## Y2AuTe (#63)
r2SCAN results
energy of the cheapest swap of two unlike atoms: 1.09 eV

## CaY2O4 (#227), oxygen-site vacancy
the study of a defect in DD-RSH-CAM (with r2SCAN's lattice and size correction) results
defect's donor level by DD-RSH-CAM, below the conduction-band bottom: 2.07 eV
defect's deepest level by DD-RSH-CAM, from the nearer band edge: 3.30 eV

## Si2ON2 (#36)
HSE06 results
volume: 12 Å³/atom
observed: volume = 11.82 Å³/atom (diffraction)

## Nd2Ni11BeGe8 (Amm2), no spin
r2SCAN results
formation energy: -0.4 eV/atom

## β-SiB3, manganese replacing silicon
r2SCAN, against HSE06's band edges results
defect's acceptor level, above the valence-band top: 1.55 eV
defect's deepest level, from the nearer band edge: 0.63 eV

## full-Heusler Ni2HfSn
r2SCAN results
density: 11.40 g/cm³
energy above competing phases: 71 meV/atom
cohesive energy: 5.21 eV/atom
states at Fermi level: 0.47 per eV per atom
observed: density = 11.35 g/cm³ (AlCu2Mn type, powder, X-ray density)

## Sc4Bi3Te (#65), fluorine interstitial
r2SCAN+rVV10 results
volume that one added F atom takes up: 8.7 Å³
change of the cell's net moment with one F atom added: 0.00 μB

## CePdCuSi2 (#119)
r2SCAN results
volume: 17 Å³/atom

## Dy3TeSe2 (#164)
r2SCAN+rVV10 results
volume: 25 Å³/atom

## Ge5Te6 (#166)
r2SCAN results
magnetic moment: 0.0 μB/atom

## ScPt2In7 (#139)
r2SCAN results
theoretical band gap: 0.0 eV

## FeBe3Cd4Sn8P16 (#82)
HSE06 results
theoretical band gap: 1.6 eV

## monoclinic AlNbO4 (#12)
r2SCAN+rVV10 results
magnetic moment: 0.0 μB/atom

## Ba2FeUO6 (I4/mmm)
r2SCAN+U results
formation energy: -3.1 eV/atom

## ZrSn2S4 (#55)
r2SCAN+rVV10 results
theoretical band gap: 1.1 eV

## ZrCu2Si2(112) (#139)
r2SCAN results
surface energy: 1.4 J/m2